First-principles data

Compound, Space group, Case, Functional, Remark, Result, experiment
B3PAsSb, P3m1, -, sX-LDA, -, "calculated direct gap Eg,dir 2.142 eV; harmonic average of the effective mass of holes over crystal directions 0.259 mₑ", -
HfTaPt4, No. 65, -, RPA@r2SCAN, doubtful: the cell and its end members may not have kept one structure, "energy of mixing ΔE_mix (reference states: HfPt2 and TaPt2, both in space group I4/mmm) -10.01 meV/atom", -
SrRhCl6, No. 166, -, DFT-PBEsol, -, lowest Γ-point phonon frequency excluding acoustic modes (imaginary reported as negative) -37.49 1/cm, -
SrAuGe, No. 187, -, DFT-PBEsol, -, volumetric mass density 8.182 g/cm³; mean distance to the closest neighbouring atom 2.827 angstrom; length of lattice vector a 4.467 angstrom; unit-cell parameter c 4.196 angstrom; mean Sr-site bond distance (CN = 12) 3.324 angstrom, -
Fr3TeS, No. 174, -, DFT-HSE06, -, calculated energy gap 2.23 eV, -
ScGaAl2N4, No. 160, (0001)-plane biaxial strain: +2.25%, PET-OMAD-S+D3(BJ) (machine-learned potential), -, "strain energy Es 13.16 meV/atom; average in-plane normal stress (+ tensile, − compressive) 7.947 GPa", -
K2Li4AsSb, No. 25, -, BLYP, -, volume per atom 27.1 Å³/atom, -
MgHgS2, No. 122, -, PBEsol+D3(BJ), -, E_f -0.93 eV/atom, -
CaTc2O8, No. 164, -, PET-OMat-S+D3(BJ) (machine-learned potential), -, bulk modulus B0 24 GPa, -
Sr2MnO3, Immm, "+1% uniaxial strain along [010], other dimensions held", DFT-PBEsol, -, magnetic moment per atom 0.54 Bohr magnetons per atom, -
BaSr2W2O9, No. 160, -, DFT-PBEsol, -, electron band mass 0.80 mₑ, -
ZnTl2Se4, No. 82, -, PET-OMAD-S (machine-learned potential), -, volume per atom 27.2 Å³/atom, -
SrCaO2, No. 115, -, r2SCAN+D4, -, calculated energy gap 2.98 eV, -
Cs2Li3At5, No. 12, -, DFT-r2SCAN, -, E_f -1.57 eV/atom, -
Y2PtCuAl4, Amm2, -, TM, doubtful: it includes the strain energy of another functional's geometry, E_f -0.70 eV/atom, -
calcium hafnium oxide, No. 167, -, vdW-DF-cx, -, energy per atom referenced to the Imma structure 7.72 meV/atom, -
Li3AgSi2O6, No. 4, -, SevenNet-0 (machine-learned potential), without LO-TO splitting, maximum zone-center phonon frequency (no LO-TO splitting) 984 1/cm, -
HfZrCSe, P-6m2, -, DFT-r2SCAN, -, intrinsic resistivity at 300 K 17.9 μΩ·cm, -
Ru2O5, No. 12, -, DFT-HSE06, -, average DOS within approximately ±0.2 eV of the Fermi level 0.134 states/eV per atom, -
Cs3Ag3As2, R-3m, on the lattice of Cs3Ag3P2, DFT-PBEsol, -, calculated energy gap 1.31 eV, -
Ta2GaC, R3m, -, DFT-r2SCAN, -, lowest Γ-point phonon frequency excluding acoustic modes (imaginary reported as negative) 110.3 1/cm, -
TaMo3, No. 71, -, DFT-r2SCAN, -, average DOS within approximately ±0.2 eV of the Fermi level 0.438 states/eV per atom; ⟨vF⟩ 7.613 10⁵ m/s, -
InGa4PAs4, No. 160, -, PET-OMat-S (machine-learned potential), -, bulk modulus B0 58 GPa, -
In3AlSe6, No. 146, (0001)-plane biaxial strain: +0.75%, DFT-r2SCAN, -, perpendicular strain ε⊥ along the (0001) normal -0.589 %, -
YAg2In, I4/mmm, -, r2SCAN+rVV10, -, average DOS within approximately ±0.4 eV of the Fermi level 0.335 states/eV per atom, -
Ti2RhPtSi2, No. 187, constrained to the Ti2RhPtGa2 lattice, SevenNet-l3i5 (machine-learned potential), -, lowest Γ-point phonon frequency excluding acoustic modes (imaginary reported as negative) -58.26 1/cm, -
Si2GeSSe5, No. 156, -, r2SCAN-L, doubtful: it includes the strain energy of another functional's geometry, E_f -0.27 eV/atom, -
Cs3F2Br, No. 164, -, DFT-PBEsol, -, lowest Γ-point phonon frequency excluding acoustic modes (imaginary reported as negative) 37.52 1/cm; mean clamped-ion dielectric constant 2.614; direction-averaged n(0) 1.617; birefringence (ne − no) 0.017, -
magnesium dioxide, No. 205, -3% biaxial (001) strain at constant perpendicular cell length, DFT-HSE06, -, calculated energy gap 6.37 eV, "MgO2 (Pa-3): optical gap = 4.41 eV (nanostructure, UV-Vis absorption)"
ScTiIrGa, No. 99, -, DFT-HSE06, -, Debye temperature (elastic) 363.4 K, -
Ag2HgBr2I2, P1, -0.75% biaxial strain in the (010) plane, DFT-r2SCAN, -, lowest Γ-point phonon frequency excluding acoustic modes (imaginary reported as negative) 20.41 1/cm; mean clamped-ion dielectric constant 4.609; direction-averaged n(0) 2.147, -
SiSn, R-3m, -0.5% uniaxial strain along [0001], GFN1-xTB (tight binding), -, strain energy Es 0.161 meV/atom; longitudinal stress in uniaxial tension (+) or compression (−) -0.438 GPa, -